Task: estimate the PBEsol+DMFT result for MoPt3 [R-3m].
Answer: largest lasting moment of a d shell in the paramagnet 0.112 μB, largest instantaneous moment of a d shell 1.771 μB and mass enhancement of the quasiparticles 1.054

Task: estimate the rev-vdW-DF2 result for AgGaSe2 [Ibam].
Answer: volume 23.0 Å³ per atom
When AgGaSe2 (I-42d) is measured, the volume is 24.42 Å³/atom (diffraction).

Task: estimate the PET-OMAD-S (machine-learned potential) result for GeNiV [P-6m2] (+4.5% shear, axes [0001] and [1-100]).
Answer: energy relative to the unstrained cell 6.804 meV/atom and shear stress 3.876 GPa

Q: What does r²SCAN give for wurtzite-stannite Cu2GeHgS4 [Pmn21] (+2.25% isotropic strain within the (010) plane)?
A: The energy relative to the unstrained cell is 7.642 meV/atom and the mean in-plane stress, positive in tension is 2.821 GPa.